Benchmark for TaNi2 (I4/mmm)

### Lattice constant c
| source | value | notes |
|---|---|---|
| measured | 7.95 Å | Cr2Al type, X-ray powder diffraction |
| measured | 7.905 Å | diffraction |
| DFT (PBEsol) | 7.795 Å | calculated |
| DFT (r2SCAN) | 7.822 Å | calculated |
| DFT (PBE) | 7.893 Å | calculated |

### Volume
| source | value | notes |
|---|---|---|
| measured | 13.11 Å³/atom | diffraction |
| measured | 13.23 Å³/atom | diffraction |
| DFT (r2SCAN) | 12.9 Å³/atom | calculated |
| DFT (PBEsol) | 12.77 Å³/atom | calculated |
| DFT (LDA) | 12.48 Å³/atom | calculated |
| PET-MAD-S 1.6 (machine-learned potential) | 12.92 Å³/atom | calculated |
| WC | 12.86 Å³/atom | calculated |
| SOGGA | 12.68 Å³/atom | calculated |
| r²SCAN+rVV10 | 12.78 Å³/atom | calculated |
| DFT (PBE) | 13.27 Å³/atom | calculated |
| rev-vdW-DF2 | 13.02 Å³/atom | calculated |
| SevenNet-l3i5 (machine-learned potential) | 13.22 Å³/atom | calculated |
| PET-OMat-S (machine-learned potential) | 13.19 Å³/atom | calculated |
| MACE-MPA-0 (machine-learned potential) | 13.38 Å³/atom | calculated |
| hybrid DFT (HSE06) | 12.86 Å³/atom | calculated |
| PET-OMAD-S (machine-learned potential) | 12.77 Å³/atom | calculated |

### Lattice constant a
| source | value | notes |
|---|---|---|
| measured | 3.154 Å | diffraction |
| measured | 3.16 Å | Cr2Al type, X-ray powder diffraction |
| DFT (r2SCAN) | 3.145 Å | calculated |
| DFT (PBE) | 3.176 Å | calculated |
| DFT (PBEsol) | 3.135 Å | calculated |